Simulation summary

| Crystal | Space group | Case | Theory | Result | experiment |
|---|---|---|---|---|---|
| PdNi2Al | P4/mmm | - | GGA-PBEsol | elastic constant C12 173.1 GPa; elastic constant C13 161.4 GPa; elastic constant C33 264.7 GPa; elastic constant C44 126.7 GPa; largest spin moment on one atom 0.306 μB; Poisson's ratio (Hill average) 0.311 | - |
| Hf2Sn2Se3S5 | Cm | - | r²SCAN+D3(BJ) | mean distance from S to its 3 nearest neighbours 2.562 Å; mean distance from Se to its 3 nearest neighbours 2.677 Å | - |
| Ga6N5P | P31m | lattice parameters set to Al6N5P values | DFT-LDA | calculated band gap 1.79 eV | - |
| TiNbO4 | I-4m2 | uniaxially strained by +2% along [001] | r2SCAN meta-GGA | volume 12.5 Å³/atom | - |
| hcp magnesium | P63/mmc | uniaxially strained by -2.4% along [11-20] | MS-B86bl | volume 23.1 Å³/atom | unstrained Mg (P63/mmc): volume = 23.24 Å³/atom (diffraction) |
| PtCuPS2 | Cmc21 | - | r²SCAN+SOC | volume 16.6 Å³/atom | - |
| Ti6O | P-31m | - | DFT-LDA | density of states within about 0.2 eV of the Fermi level 0.809 states/eV per atom | - |
| NaLiSe | P4/nmm | - | GGA-PBEsol | mean electron effective mass 0.23 m_e | - |